First-principles data

## Bi4Se3Te3, sheet
PBE results
electron band mass: 0.10 m_e

## Mn2P [P-62m], FM
PBEsol results
volume: 11 Å3/atom
lab value: Mn2P (P-62m): volume 12.26 Å³/atom (diffraction)

## Li2CdGeSe4 [I-42m]
r²SCAN results
calculated direct band gap: 1.876 eV
lab value: Li2CdGeSe4 (Pna21): band gap 2.5 eV (powder, diffuse reflectance)

## KNaBi2Hf4O12 [Pmm2], under biaxial strain of +1% in the (100) plane, other dimensions fixed
PBEsol results
hole effective mass mh* harmonically averaged over directions: 1.797 m_e
average in-plane stress (tensile positive): 3.286 GPa

## MgF2 [P3121]
PET-OMat-S (machine-learned potential) results
volume: 22 Å3/atom
lab value: MgF2 (P42/mnm): volume 10.73 Å³/atom (diffraction)

## TiScO3 [P3m1], external pressure of 5 GPa
PBE results
volume: 10 Å3/atom

## BaSrMg4P4 [P-3m1]
PBE results
electron band mass: 0.51 m_e

## FeCo2 [R3m], under biaxial strain of +3% in the (10-10) plane, other dimensions fixed
PBEsol results
remark: doubtful
magnetic moment per atom: 2.0 μ_B/atom

## half-Heusler LuPtBi
SevenNet-0 (machine-learned potential) results
volume: 25 Å3/atom

## TiSiC2 [P63mc], in the unit cell of HfSiC2
PBE results
hole effective mass mh* harmonically averaged over directions: 1.070 m_e

## TiS2 [P42/nmc], at 8 GPa
GFN1-xTB (tight binding) results
remark: doubtful: so small a gap may close between the k-points
calculated band gap: 0.1 eV
lab value: TiS2 (C6 (CdI2 type), P-3m1) at ambient pressure: optical gap 0.7 eV (298 K, near-stoichiometric, slightly Ti-rich)

## KHgAs [P63/mmc]
SevenNet-l3i5 (machine-learned potential) results
volume: 32 Å3/atom
lab value: volume 29.24 Å³/atom (diffraction)

## Ni3PdGeSi3 [Pm]
PET-OMat-S (machine-learned potential) results
bulk modulus: 147 GPa

## LaAlO3 [P3m1]
LDA results
calculated direct band gap: 2.581 eV
lab value: LaAlO3 (R-3c): band gap 5.6 eV (single crystal, optical measurement)

## Hg6Si2O7 [C2/m], +2% isotropic strain within the (010) plane
PBEsol results
remark: doubtful
total energy per atom referenced to zero strain: 6.777 meV per atom

## TiSnS3Se [P3m1], +1.6% isotropic strain within the (0001) plane
PBE+D3(BJ) results
remark: without LO-TO splitting
highest optical phonon frequency at Γ: 353 1/cm

## MgLa4V3O12 [P-1]
PBE+U results
formation energy from the elements: -3.3 eV per atom

## WMoO2S2 [P-6m2], external pressure of 4 GPa
PBE results
density of electronic states g(E) within roughly 0.2 eV on either side of the Fermi level: 0.112 states/eV per atom

## Al2PAs [R3m], -2.4% isotropic strain within the (0001) plane
r²SCAN results
total energy per atom referenced to zero strain: 15.27 meV per atom
average in-plane stress (tensile positive): -4.820 GPa

## Mo2SeTe3 [P3m1], +1.5% [11-20] uniaxial strain
PBE0 results
calculated direct band gap: 1.692 eV

## LiCuCl2 [R-3m]
PBE+D3(BJ) results
remark: doubtful: it includes the strain energy of another functional's geometry
formation energy from the elements: -1.1 eV per atom

## Al3As2Sb [I-4m2]
PBEsol results
crystal density: 3.911 g/cm3
mean distance to the closest neighbouring atom: 2.509 Å
lattice constant a: 4.137 Å
⟨dNN⟩ (Al site, 4-fold coordination): 2.532 Å

## HfVSe4, sheet, +1% biaxial strain in its plane
HSE06 results
calculated band gap: 0.0 eV

## Cu4MgSn [P-6m2], external pressure of 10 GPa
PBE results
volume: 14 Å3/atom